First-principles data

formula & space group & system & functional & remark & result & experiment \\
\hline
PbClF & Pnma & - & HSE & - & computed least direct gap 5.16 eV; density 6.71 g/cm³; energy above competing phases 6 meV/atom & PbClF (P4/nmm): band gap = 5.2 eV (single crystal, reflection spectroscopy); PbClF (tetragonal, P4/nmm): density = 7.05 g/cm³ (298 K) \\
CaGa & Cmcm & - & r²SCAN & - & share of sunlight that a flat surface absorbs 41 %; plasmonic quality −ε1/ε2 at 633 nm 0.36; reflectance at 633 nm 62 %; transmittance of daylight through a film 10 nm thick 33 % & - \\
Ti$_2$Os$_3$Si & P-3m1 & - & r²SCAN & - & volume 14 Å³/atom & - \\
ε-InSe & - & - & r²SCAN+rVV10 & - & hole mass in the heaviest direction 1.64 mₑ; holes' distance to the next band at their edge 1.22 eV; electrons' least distance to the next band, among the states near their edge 1.04 eV; holes' least distance to the next band, among the states near their edge 1.05 eV; distance from the electrons' edge to the other spin's 0.00 eV; distance from the holes' edge to the other spin's 0.00 eV & InSe (hexagonal): hole mass = 0.5 m_e (in the basal plane) \\
TiSnO$_4$ & P2/c & gap: HSE06, wavelength: 589, thickness: 500 & r²SCAN with independent particles and HSE06's gap & - & electronic permittivity by independent particles 4.70 & - \\
Na6P2O5S3 & P1 & - & r²SCAN+rVV10 & - & density 2.41 g/cm³; cohesive energy 4.22 eV/atom & - \\
Tl4BaV2O8 & R-3m & - & G₀W₀@r²SCAN (with r²SCAN's spin-orbit coupling added) & - & computed least direct gap by G0W0 with spin-orbit coupling 4.03 eV; computed excess of the least direct gap over the band gap by G0W0 with spin-orbit coupling 0.05 eV & - \\
Na$_4$CuAu & I422 & - & r²SCAN & - & volume 24 Å³/atom & - \\
Sr$_4$Al$_4$Si$_4$H$_3$ & P3m1 & - & GGA-PBEsol & - & magnetic moment 0.0 μB/atom & - \\
SrPdPtAs2 & I-4m2 & - & r²SCAN+rVV10 & - & magnetic moment 0.0 μB/atom & - \\
Pb$_2$GeCl$_6$ & P2$_1$/c & - & r²SCAN+rVV10 & - & volume 26 Å³/atom & - \\
LuOI & P4/nmm & - & r²SCAN+rVV10, averaged at 300 K & - & mean hole mass 0.65 mₑ & - \\
Ba$_2$PdP$_3$ & P2$_1$/c & - & r²SCAN+rVV10 & - & volume 25 Å³/atom & - \\
K2ZnTe2 & Ibam & - & r²SCAN+rVV10 with independent particles and HSE06's gap, where absorption reaches 1 per μm & by direct transitions alone, 0.41 eV above the indirect gap & photon energy at which absorption reaches 1 per μm 3.31 eV & - \\
La$_5$CuBi$_3$ & P6$_3$/mcm & - & r²SCAN+rVV10 & - & formation energy -0.9 eV/atom & - \\
AgCdGaTe3 & Cm & - & HSE06+D3 & - & magnetic moment 0.0 μB/atom & - \\
Pd$_2$LuLi & No. 139 & - & r²SCAN & - & magnetic moment 0.0 μB/atom & - \\
chalcopyrite CuInTe$_2$ & - & temperature: 300 & Boltzmann equation in PET-MAD, on a structure that the potential relaxed and DFT didn't & - & mean lattice thermal conductivity at 300 K by the Boltzmann equation in a learned potential 8.60 W/(m K); lattice thermal conductivity in its best direction at 300 K by the Boltzmann equation in a learned potential 8.73 W/(m K); lattice thermal conductivity in its worst direction at 300 K by the Boltzmann equation in a learned potential 8.34 W/(m K); ratio of the best direction's lattice thermal conductivity to the worst's at 300 K by the Boltzmann equation in a learned potential 1.05; mean lattice thermal conductivity with one isotope of each element at 300 K by the Boltzmann equation in a learned potential 8.72 W/(m K); mean width of the phonons, as a share of their frequency, at 300 K by the Boltzmann equation in a learned potential 1.4 % & thermal conductivity = 4.9 W/(m K) (chalcopyrite, 300 K) \\
K$_4$Li$_3$Be$_3$(BF$_4$)F$_{12}$ & P-43n & - & r²SCAN+rVV10 & - & formation energy -3.3 eV/atom & - \\
Rb$_2$Po$_2$O$_5$ & Pba2 & - & PBE0 & - & volume 20 Å³/atom & - \\
Ti3Mo2Ga3H & P63/mcm & - & GGA-PBE & - & magnetic moment 0.0 μB/atom & - \\
NaAgAs$_2$Te$_4$ & C2/m & - & r²SCAN+rVV10 & - & computed band gap 0.5 eV & - \\
beta-Zn$_2$P$_2$O$_7$ & - & - & a calculation of effective masses (r²SCAN on HSE06's structure, without spin-orbit coupling) & - & mean hole mass 1.45 mₑ; density-of-states mass of the electrons 0.44 mₑ; electron mass in the lightest direction 0.42 mₑ; electron mass in the heaviest direction 0.50 mₑ; electrons' distance to the next band at their edge 3.28 eV; density-of-states mass of the holes 1.87 mₑ & - \\
LiLu(CN2)2 & C2/m & - & HSE & - & formation energy -0.8 eV/atom & - \\